Computed values

Within mBJ, Ga2PAs (Pmn21) (+1% biaxial strain in the (001) plane) is found to have a computed band-gap energy of 2.03 eV. As measured, unstrained GaP0.5As0.5 (alloy, F-43m) has a band gap of 2.05 eV.

Within HSE06@PBE, Zn$_{2}$HfGeO$_{6}$ (R3, #146) (on the lattice of Zn2HfSnO6) is found to have a computed band-gap energy of 4.45 eV.

Within DFT (PBE), B$_{4}$Sb$_{2}$AsP (P$\bar{4}$2m, #111) is found to have a computed band-gap energy of 0.76 eV.

CsRbAgBiCl$_{6}$ (F$\bar{4}$3m, #216) was studied in hybrid DFT (HSE06), where its computed band-gap energy equals 2.78 eV.

Within DFT (PBE), Li$_{2}$AgP (P6$_{3}$/mmc, #194) (at 3 GPa) is found to have a computed band-gap energy of 0.00 eV.

Within AM05, AuCdSi (Fmmm, #69) is found to have a computed band-gap energy of 0.00 eV.

Within DFT (PBEsol), Ti$_{8}$CN$_{3}$ (C222, #21) (+1% biaxial strain in the (001) plane) is found to have a computed band-gap energy of 0.00 eV.

LiNaO (P4/nmm, #129) (-2.4% biaxial strain in the (001) plane) was studied in PBE0@PBE, where its computed band-gap energy equals 5.91 eV.

MnP-type cobalt monoarsenide (-3% biaxial strain in the (001) plane) was studied in DFT (PBE), where its computed band-gap energy equals 0.00 eV. In experiments on unstrained CoAs (Pnma), the band gap is 0 eV (a metal, no gap).

GaBAs$_{2}$ (R3m, #160) (-1% biaxial strain in the (10-10) plane) was studied in DFT (PBE), where its computed band-gap energy equals 0.19 eV.

Within DFT (PBE), Rb$_{2}$TaCl$_{6}$ (Fm$\bar{3}$m, #225) is found to have a computed band-gap energy of 0.00 eV.

ZrO2 (P42/nmc) (-1% biaxial strain in the (110) plane) was studied in HSE06@PBE, where its computed band-gap energy equals 6.05 eV. In experiments on unstrained ZrO2 (tetragonal, P42/nmc), the band gap is 5.8 eV.

Within DFT (PBE), AuGaBi2 (P3m1) is found to have a computed band-gap energy of 0.00 eV.

TiCoSi (P$\bar{6}$2m, #189) (-1% uniaxial strain along [1-100]) was studied in DFT (PBEsol), where its computed band-gap energy equals 0.00 eV.

cubic perovskite cesium calcium tribromide (Pm$\bar{3}$m, #221) was studied in hybrid DFT (HSE06), where its computed band-gap energy equals 5.59 eV.

Within DFT (PBE), copper chromium disulfide (R$\bar{3}$m, #166) (-3% uniaxial strain along [0001]) is found to have a computed band-gap energy of 0.93 eV. In the lab, CuCrS2 (R3m) shows a band gap of 0.83 eV (nanostructure, UV-vis-NIR absorption).

ordered Al$_{0.5}$In$_{0.5}$N (Pm, #6) (Pm order with 56% unlike pairs) was studied in PBE0@PBE (remark: doubtful: the cells may differ in a second way, such as a distortion that only some of them made, so their differences needn't come from the stated change), where its computed band-gap energy equals 2.84 eV. As measured, Al0.5In0.5N (alloy, wurtzite, P63mc) has an optical gap of 2.56 eV (film, sputtered on sapphire, degenerate n-type 10^20-10^21 cm-3, Burstein-Moss shifted).

NiAl3 (R-3m) was studied in DFT (r2SCAN), where its computed band-gap energy equals 0.00 eV. Measurements on NiAl3 (Pnma) find a band gap of 0 eV (metallic, no gap).

ordered Ga$_{0.5}$Al$_{0.5}$N (P3m1, #156) was studied in RPBE, where its computed band-gap energy equals 2.67 eV.

A 2D slab of SnBiSbS$_{4}$ was studied in hybrid DFT (HSE06), where its computed band-gap energy equals 0.90 eV.

fluorite cadmium difluoride was studied in HSE06@PBE, where its computed band-gap energy equals 4.94 eV. In the lab, it shows a band gap of 7.8 eV (an indirect gap, at an unstated temperature).

Within vdW-DF-cx, K2NiF4-type calcium orthosilicate (I4/mmm, #139) (+1% biaxial strain in the (110) plane) is found to have a computed band-gap energy of 4.37 eV.

In4PBi3 (Amm2) (-0.5% uniaxial strain along [010]) was studied in DFT (PBE), where its computed band-gap energy equals 0.00 eV.

Within GW (G0W0 from PBE), anatase hafnium dioxide (I4$_{1}$/amd, #141) (-3% biaxial strain in the (001) plane, other dimensions held) is found to have a computed band-gap energy of 6.62 eV. Measurements on unstrained HfO2 (monoclinic, P21/c) find a band gap of 5.7 eV.